Calculated properties

As measured, O5Ta2 (Amm2) has a band gap of 4.0 eV (powder, diffuse reflectance). At the PBEsol level, O5Ta2 (I4/mmm) shows a computed smallest direct gap of 1.590 eV.